## CdHgSSe in P3m1, -0.8% biaxial strain in the (0001) plane
r2SCAN meta-GGA results
perpendicular strain ε_⊥ along the (0001) normal: 0.741 %

## Cs2NaCoC6N6 in Fm-3m, biaxial ε_∥ = +3.6%, (001) plane
DFT (PBEsol) results
volume: 21.2 Å³ per atom

## CaPbC2O6 in R-3
SCAN results
volume: 13.4 Å³ per atom

## La4MnPdN4 in Cmmm
r2SCAN-L results
total magnetic moment per atom: 0.35 μB per atom

## AgCuZnSiTe4 in I-4
DFT (PBEsol) results
lattice parameter a: 6.037 Å
cell parameter along the c axis: 12.08 Å
mass per unit volume: 5.848 g/cm3
average nearest-neighbor distance: 2.574 Å

## MgLa2Te4 in R-3m
optPBE-vdW results
volume: 36.8 Å³ per atom

## InNbO4 in P2/c, +1% biaxial strain in the (001) plane
DD-RSH-CAM results
theoretical E_g (direct): 5.982 eV

## C10H4N2S2 in P-1, +0.5% biaxial strain in the (010) plane
r2SCAN+D3(BJ) results
reciprocal of the direction-averaged inverse hole effective mass: 1.803 m_e
energy relative to the unstrained structure: 0.028 meV atom⁻¹
mean biaxial stress (tension positive): 0.099 GPa

## CrWRh10 in Cm
PET-OMat-S (machine-learned potential) results
G_VRH: 112.6 GPa
Young's modulus E in the Hill approximation: 293.8 GPa
Poisson's ratio (Hill): 0.304
longitudinal wave speed c_L in a polycrystal: 5.665 km/s
transverse sound velocity v_t of the polycrystalline aggregate: 3.003 km/s
elastic Debye temperature θ_D: 414.4 K

## AgPS in Pnma, at a pressure of 0.5 GPa
PET-OMat-S (machine-learned potential) results
volume: 21.1 Å³ per atom

## Mg2CoZn3 in R-3m
MACE-MPA-0 (machine-learned potential) results
heat of formation: -0.15 eV per atom

## Co2V2O7 in C2/c
PET-OMat-S (machine-learned potential) results
volume: 13.9 Å³ per atom
measured: Co2V2O7 (P21/c): volume = 11.71 Å³/atom (diffraction)

## half-Heusler TbPtBi
r2SCAN meta-GGA results
D(E) averaged from about 0.2 eV below to about 0.2 eV above E_F: 0.333 states/eV per atom
mean Fermi velocity ⟨v_F⟩: 0.492 10⁵ m/s
spin polarization near the Fermi level: -90.25 %
largest on-site spin moment: 5.857 Bohr magnetons

## Hf4Fe4Cu2Rh2AlIn3 in Fmm2, +1% (001) biaxial strain, out-of-plane dimension fixed
HSE06 hybrid DFT results
theoretical VBM–CBM gap: 0.00 eV

## MnIrCoAl in P4_222
r2SCAN meta-GGA results
theoretical VBM–CBM gap: 0.00 eV

## Na2H4InO4F in P4/nmm
GAM results
theoretical VBM–CBM gap: 3.13 eV

## C10H6Se2 in P-1, at 1.5 GPa
HSE06+D3 results
volume: 11.0 Å³ per atom
measured: C10H6Se2 (P-1) at ambient pressure: volume = 12.25 Å³/atom (298 K, diffraction)

## RhSnTe in P2_1/c, biaxial ε_∥ = +1.5%, (010) plane
HSE06 hybrid DFT results
longest center-to-vertex distance in the Te coordination polyhedron: 2.951 Å
perpendicular strain ε_⊥ along the (010) normal: -0.750 %

## SrHOCl in P6_3mc
mBJ results
remark: doubtful
reciprocal of the direction-averaged inverse hole effective mass: 8.206 m_e

## NaBrF in I4/mmm
SevenNet-0 (machine-learned potential) results
lowest q = 0 optical phonon frequency ν_opt (minus sign if imaginary): 39.98 cm^-1

## CrNi6Sn in P4/mmm, uniaxial strain ε = -1% along [001]
PET-OMat-S (machine-learned potential) results
energy relative to the unstrained structure: 0.518 meV atom⁻¹
uniaxial stress (tension positive): -1.355 GPa

## Nb3WS6 in R3
HSE06 hybrid DFT results
remark: doubtful: it includes the strain energy of another functional's geometry
heat of formation: -0.90 eV per atom

## B4 MgO
DFT (PBEsol) results
remark: without LO-TO splitting
highest optical phonon frequency at Γ: 526 cm^-1
measured: MgO (rocksalt, Fm-3m): highest zone-centre phonon = 396.5 cm⁻¹ (single crystal, 295 K, infrared reflectance)

## Ba3SrCu4O8 in Cm, +3% biaxial strain in the (010) plane
r2SCAN meta-GGA results
mean biaxial stress (tension positive): 4.753 GPa